According to PBEsol, a neutral vacancy on the lead sublattice in Pb2AlNbO6 in No. 6 (30-atom supercell) has a computed widest gap near the Fermi level of 1.308 eV and a computed gap between filled and empty levels of 0.371 eV. According to HSE06, a two-dimensional crystal of ordered Hf0.5Ti0.5Se2 has a computed widest gap near the Fermi level of 0.656 eV and a computed gap between filled and empty levels of 0.656 eV. At the PBE0@PBE level, AlBN2 in No. 156 shows a computed widest gap near the Fermi level of 6.160 eV and a computed gap between filled and empty levels of 6.160 eV. At the HSE06@PBE level, a substitutional silicon impurity in diamond (carbon) (1 of 54 replaced) shows a computed widest gap near the Fermi level of 4.925 eV and a computed gap between filled and empty levels of 4.925 eV. As measured, undoped C (diamond, Fd-3m) has a band gap of 5.4 eV (0 K). According to revPBE+D3(BJ), a silicon-on-arsenic substitution in CuAu-I Ga0.5Al0.5As (1 of 16 replaced) has a computed widest gap near the Fermi level of 1.104 eV and a computed gap between filled and empty levels of 0.000 eV. At the GFN1-xTB (tight binding) level, Mo2WS5Se in No. 156 (remark: doubtful: it relaxed to a cell whose proportions differ from the given one's by over 8%) shows a computed widest gap near the Fermi level of 1.099 eV and a computed gap between filled and empty levels of 1.099 eV. At the LDA level, an antimony-on-selenium substitution (site 1 of 4) in ordered MoSeTe0.25S0.75 in No. 8 (1 of 8 replaced) shows a computed widest gap near the Fermi level of 0.488 eV and a computed gap between filled and empty levels of 0.000 eV. According to HSE06@PBE, a neutral native nitrogen interstitial in ordered In0.25Ga0.25Al0.5N in No. 111 (32-atom supercell) has a computed widest gap near the Fermi level of 2.119 eV, a computed gap between filled and empty levels of 2.119 eV, a net spin moment of the cell of 1 μB and a largest spin moment on one atom of 0.186 μB. At the PBE+D3 level, ordered AlSe0.5S0.5 in No. 160 shows a computed widest gap near the Fermi level of 1.276 eV and a computed gap between filled and empty levels of 1.276 eV. At the PBEsol level, a two-dimensional crystal of gallium selenide shows a computed widest gap near the Fermi level of 2.067 eV and a computed gap between filled and empty levels of 2.067 eV. At the PBEsol level, Li11CuNb4S16 in No. 121 shows a computed widest gap near the Fermi level of 2.225 eV and a computed gap between filled and empty levels of 2.225 eV. According to HSE06, a neutral native oxygen interstitial in magnesium oxide in No. 216 (32-atom supercell) has a computed widest gap near the Fermi level of 4.987 eV and a computed gap between filled and empty levels of 4.987 eV. As measured, undoped MgO (rock-salt, Fm-3m) has a band gap of 7.8 eV (approximate). According to PBE, epsilon-indium(III) sulfide has a computed widest gap near the Fermi level of 0.721 eV and a computed gap between filled and empty levels of 0.721 eV. In the lab, In2S3 (β, I41/amd) shows a band gap of 2.0 eV. At the r2SCAN level, a bromine-on-sulfur substitution in 1T-SnSSe (1 of 9 replaced) shows a computed widest gap near the Fermi level of 1.042 eV and a computed gap between filled and empty levels of 0.000 eV. In experiments on SnSSe (alloy, P-3m1), the band gap is 1.59 eV (nanostructure, diffuse reflectance). At the HSE06 level, manganese phosphorus trisulfide in No. 12 shows a computed widest gap near the Fermi level of 2.776 eV, a computed gap between filled and empty levels of 2.776 eV and a largest spin moment on one atom of 4.389 μB. Experimentally, it has a band gap of 3.0 eV and an ordered moment of 4.43 μB (for Mn, by neutron diffraction). According to r2SCAN, neutral interstitial hydrogen in ordered Sc0.4In0.4Al0.2N in No. 160 (40-atom supercell) has a computed widest gap near the Fermi level of 2.239 eV and a computed gap between filled and empty levels of 0.000 eV. At the LDA level, a nitrogen-on-sulfur substitution in ordered Mg0.5Zn0.5S0.25Se0.75 in No. 156 (1 of 4 replaced) shows a computed widest gap near the Fermi level of 1.863 eV and a computed gap between filled and empty levels of 0.000 eV. According to PBEsol, a fluorine-on-oxygen substitution (next to 1 Si) in ordered Sn0.5Si0.5O2 in No. 65 (6.25% F doping, +0.8% biaxial strain in the (001) plane ({001} in the parent tetragonal cell)) has a computed widest gap near the Fermi level of 1.428 eV and a computed gap between filled and empty levels of 0.000 eV. At the HSE03 level, ordered W0.5Mo0.5SeTe in No. 156 shows a computed widest gap near the Fermi level of 0.821 eV and a computed gap between filled and empty levels of 0.821 eV. According to HSE03, In2Al2P3Bi in No. 6 has a computed widest gap near the Fermi level of 0.661 eV and a computed gap between filled and empty levels of 0.661 eV. At the HSEsol level, 6H-ZnS in P63mc shows a computed widest gap near the Fermi level of 3.562 eV and a computed gap between filled and empty levels of 3.562 eV. As measured, it has a band gap of 3.84 eV (6H). At the PBE level, ordered Si0.5Ge0.5 in No. 44 (at a (110) biaxial strain of -1.2%) shows a computed widest gap near the Fermi level of 0.456 eV and a computed gap between filled and empty levels of 0.456 eV. Experiment gives Si0.5Ge0.5 (alloy, amorphous) an optical gap of 1.43 eV (film, hydrogenated a-Si,Ge:H, about 50 at.% Ge, magnetron sputtered, Tauc plot). At the LDA level, ordered W0.5Mo0.5Se2 in No. 164 shows a computed widest gap near the Fermi level of 0.695 eV and a computed gap between filled and empty levels of 0.695 eV. In the lab, W0.5Mo0.5Se2 (monolayer, P63/mmc) shows an optical gap of 1.57 eV (monolayer, 300 K, photoluminescence). At the PBEsol0 level, ZrSnS3Se in No. 156 shows a computed widest gap near the Fermi level of 2.098 eV and a computed gap between filled and empty levels of 2.098 eV. At the vdW-DF2 level, a gold-on-nickel substitution in titanium nickel tin in No. 119 (+0.75% biaxial strain in the (001) plane, 1/8 doping) shows a computed widest gap near the Fermi level of 0.374 eV and a computed gap between filled and empty levels of 0.000 eV. According to HSE06@PBE, S substituting for Se in MoSeTe in P-3m1 (1 in 8) has a computed widest gap near the Fermi level of 0.773 eV and a computed gap between filled and empty levels of 0.773 eV. At the HSE06@PBE level, CdZnW2O8 in P2 shows a computed widest gap near the Fermi level of 4.682 eV and a computed gap between filled and empty levels of 4.682 eV. According to PBEsol, a neutral Sn vacancy in a sheet of SnSe2 (under +0.5% of biaxial strain in its plane, 36-atom cell) has a computed widest gap near the Fermi level of 0.332 eV and a computed gap between filled and empty levels of 0.332 eV. At the BLYP level, a gallium-on-zinc substitution (site 1 of 2) in Zn2HfSnO6 in No. 146 (1 of 8 replaced) shows a computed widest gap near the Fermi level of 2.617 eV and a computed gap between filled and empty levels of 0.000 eV. According to PBEsol, a neutral vacancy on the oxygen sublattice in ordered Mg0.5Zn0.5O in No. 115 (32-atom supercell) has a computed widest gap near the Fermi level of 2.078 eV and a computed gap between filled and empty levels of 2.078 eV. In experiments on Mg0.5Zn0.5O (alloy), the band gap is 4.5 eV (film). At the r²SCAN+rVV10 level, WMoSSe3 in P3m1 (under -2% of biaxial strain in the (0001) plane) shows a computed widest gap near the Fermi level of 0.880 eV and a computed gap between filled and empty levels of 0.880 eV. According to HSE06, ordered Hf0.75Zr0.25O2 in No. 1 has a computed widest gap near the Fermi level of 5.725 eV and a computed gap between filled and empty levels of 5.725 eV.